DFT results

SiSn (P63mc), -1% biaxial strain in the (0001) plane
functional: HSE06
remark: without LO-TO splitting
top zone-centre optical mode: 364 1/cm

BaO2 (Immm)
functional: optB88-vdW
average volume per atom: 19.0 Å³ per atom
measured: BaO2 (I4/mmm): volume 16.52 Å³/atom (diffraction)

AgCuSc2S4 (I-42m)
functional: PBEsol
Debye temperature (elastic): 199.1 K

HfTi3P2 (I4mm)
functional: HSE06
theoretical VBM–CBM gap: 0.00 eV